How well do first-principles methods describe C12H9NOS2 (P21/c)?

Volume: lab: 11.04 Å³/atom (100 K, diffraction) | calculated: HSE06+D3 11.07 Å³/atom; DFT-LDA 9.749 Å³/atom; r2SCAN+D3(BJ) 10.72 Å³/atom; r2SCAN+rVV10 10.64 Å³/atom